Calculated properties

FeCl2, sheet by DFT-LDA -> magnetic moment 1.33 μB/atom
orthorhombic MgSiN2 (Pna21), at 6 GPa by r2SCAN meta-GGA -> volume 10.3 Å³/atom
β′-CuZn, +0.75% (111) biaxial strain by PET-OMAD-S (machine-learned potential) -> energy relative to the unstrained cell 1.170 meV/atom, mean in-plane stress, positive in tension 2.001 GPa
Nb₅MnIr₄ (P4/mmm) by r2SCAN meta-GGA -> density 13.74 g/cm³, mean distance to the nearest neighbour 2.732 Å, lattice constant a 2.912 Å, lattice constant c 18.36 Å, mean distance from the Ir site to its 12 nearest neighbours 2.839 Å
VHf2SeS5 (Cm), at 1 GPa by rVV10 -> lattice constant a 6.188 Å, lattice constant b 10.68 Å, lattice constant c 5.761 Å, density 5.644 g/cm³, mean distance to the nearest neighbour 2.466 Å, shortest distance from V to its first shell of neighbours 2.419 Å
Ba₄BiO₆ (R3̄c), -1.2% (101̄0) biaxial strain by r2SCAN meta-GGA -> density of states within about 0.4 eV of the Fermi level 0.235 states/eV per atom, energy relative to the unstrained cell 2.430 meV/atom, mean in-plane stress, positive in tension -1.755 GPa
ScSbS (P4/nmm), +3% uniaxial deformation along [001] by HSE12 -> density of states within about 0.2 eV of the Fermi level 0.049 states/eV per atom
InAl₃STe₅ (Cm), under 1.5 GPa by r2SCAN+rVV10 -> lattice constant a 19.87 Å, lattice constant b 4.098 Å, lattice constant c 7.020 Å, density 5.087 g/cm³, mean distance to the nearest neighbour 2.542 Å, shortest distance from In to its first shell of neighbours 2.765 Å
GaInPAs (I-4m2) by HSE06 hybrid DFT -> energy relative to the Pmm2 order 9.833 meV/atom
Cu₂HgTiS₄ (I4̄2m), +1.5% uniaxial deformation along [100] by DFT (PBEsol) -> electron effective mass 0.65 m_e
Cd2MgS2Se (Imm2) by PET-MAD-S 1.6 (machine-learned potential) -> volume 25.5 Å³/atom
Ni₂CuSe₆ (C2/m) by DFT (PBEsol) -> density of states within about 0.2 eV of the Fermi level 0.542 states/eV per atom, shear modulus (Hill average) 23.50 GPa, Young's modulus (Hill average) 63.46 GPa, Poisson's ratio (Hill average) 0.350, longitudinal speed of sound in a polycrystal 3.833 km/s, transverse speed of sound in a polycrystal 1.839 km/s
Au₈Zn₂Mg (C2/m) by r2SCAN meta-GGA -> lowest optical phonon at the zone centre (negative if imaginary) 32.09 cm⁻¹
Ru₂NiAl₂ (I4mm) by PET-OMat-S (machine-learned potential) -> bulk modulus 192 GPa
Ga₅Al₃P₆As₂ (Cm) by r2SCAN meta-GGA -> hole mass (harmonic mean over directions) 0.259 m_e
Rb5AgO2Se (P4/mmm) by MACE-MPA-0 (machine-learned potential) -> bulk modulus 21 GPa
Zn2Sb2O7 (C2/m), +1.2% uniaxial strain along [001] by DFT (PBEsol) -> electron effective mass 0.26 m_e
Cu3Au-type VPt₃ by v2-sregTM (remark: doubtful) -> mean Fermi velocity 2.739 10⁵ m/s
K₂PdH₃Cl (Amm2) by SCAN -> onset of strong absorption (10 per μm) 2.825 eV, reflectance at 589 nm 11.48 %, refractive index at 589 nm 2.025, extinction coefficient at 589 nm 0.000, refractive index at 193 nm 1.443, extinction coefficient at 193 nm 0.758
La₄SnPbO₁₀ (P2/m), +4.5% uniaxial deformation along [010] by TASK -> computed band gap 1.97 eV
Ti5Pt (C2/m) by r2SCAN meta-GGA -> formation energy -0.37 eV/atom
MnCo₂PdNi₄ (P4̄m2) by DFT-LDA (remark: doubtful: it includes the strain energy of another functional's geometry) -> formation energy 0.07 eV/atom
Cu₂ZnGeS₂Te₂ (C2), +2.4% (001) biaxial strain by PBEsol+D3(BJ) -> volume 22.0 Å³/atom
Ba₂CaB₆O₁₂ (R3̄) by r2SCAN meta-GGA -> volume 12.5 Å³/atom [experiment: volume = 12.48 Å³/atom (diffraction)]